DFT results

Q: What does HSE06 give for substitutional La on the Sr site in rhombohedral Ba2SrB2O6 (R-3m) (1 in 4)?
A: The calculated max. energy gap near E_F is 4.792 eV and the calculated HOMO-LUMO gap is 0.000 eV.

Task: estimate the HSE06 result for substitutional vanadium on the Sn site in rhombohedral CdSnO3 (1 in 8) (remark: doubtful).
Answer: calculated max. energy gap near E_F 1.808 eV
Experimentally, undoped CdSnO3 (ilmenite, R-3) has a band gap of 3.07 eV.

Task: estimate the HSE06 result for trigonal ordered Ba0.5Sr0.5AgP (P-3m1).
Answer: calculated max. energy gap near E_F 0.739 eV and calculated HOMO-LUMO gap 0.739 eV

Q: What does HSE06 give for Ca substituting for Ba in Ba2Se3 (Cmc21) (1 in 12)?
A: The calculated max. energy gap near E_F is 2.310 eV and the calculated HOMO-LUMO gap is 2.310 eV.

Q: What does PBEsol give for substitutional Se on the Cl site (site 1 of 2) in tetragonal Cs2NbOCl5 (I4mm) (1 in 20) (remark: doubtful)?
A: The calculated max. energy gap near E_F is 0.777 eV.

Task: estimate the r2SCAN result for substitutional Hg on the Tl site in rhombohedral Tl3TaS3Se (R3m) (1 in 12).
Answer: calculated max. energy gap near E_F 1.380 eV and calculated HOMO-LUMO gap 0.350 eV

Q: What does AK13 give for monoclinic ZrSn2S4Se2 (C2/m)?
A: The calculated max. energy gap near E_F is 1.157 eV and the calculated HOMO-LUMO gap is 1.157 eV.

Task: estimate the DD-RSH-CAM result for substitutional Ag on the Li site (site 2 of 2) in hexagonal LiO (1 in 16).
Answer: calculated max. energy gap near E_F 6.235 eV and calculated HOMO-LUMO gap 6.235 eV
Experiment gives undoped LiO (P63/mmc) an optical gap of 3.0 eV (powder, 295 K, UV/Vis diffuse reflectance).

Task: estimate the revPBE0 result for a neutral vacant Al site (site 3 of 5) in monoclinic ordered In0.125Al0.875N (Cm) (32-atom cell) (remark: doubtful: the moment doesn't fit the electron count, so bands are partly filled on this k-mesh).
Answer: calculated max. energy gap near E_F 1.692 eV, calculated HOMO-LUMO gap 0.000 eV, total spin moment per cell 1.5 Bohr magnetons and largest atomic spin magnetic moment 0.543 Bohr magnetons

Task: estimate the HSE12s result for GdFeO3-type YTiO3 (remark: doubtful).
Answer: calculated max. energy gap near E_F 2.931 eV
Experiment gives it a band gap of 1.0 eV (perovskite, Mott insulator).

Q: What does DD-r2SCANH give for Ti substituting for W in hexagonal WO3 (P6/mmm) (11.1% Ti)?
A: The calculated max. energy gap near E_F is 1.155 eV, the calculated HOMO-LUMO gap is 0.244 eV, the total spin moment per cell is 2 Bohr magnetons and the largest atomic spin magnetic moment is 0.440 Bohr magnetons.
When WO3 (P6/mmm) is measured, the band gap is 2.81 eV (nanostructure, UV-vis diffuse reflectance).

Task: estimate the r2SCAN result for substitutional Cd on the Cu site in chalcopyrite CuGaSe2 (1 in 10).
Answer: calculated max. energy gap near E_F 0.421 eV and calculated HOMO-LUMO gap 0.000 eV
As measured, undoped CuGaSe2 (chalcopyrite, I-42d) has a band gap of 1.68 eV (300 K).